WMo2VS8 (Imm2); GFN1-xTB (tight binding) (remark: doubtful: it relaxed to a cell whose proportions differ from the given one's by over 8%); mean atomic volume 17 Å3/atom
BaS (Pm-3m); PET-OMAD-S (machine-learned potential); mean atomic volume 27 Å3/atom; vs experimental value: BaS (Fm-3m): volume 32.58 Å³/atom (diffraction)
Zr2N (P42/mnm), at 4 GPa; LAK; DOS within ~0.2 eV of EF 0.424 states/eV per atom
Mo (Im-3m); DFT (PBE); mean atomic volume 16 Å3/atom; vs experimental value: volume 15.59 Å³/atom (diffraction)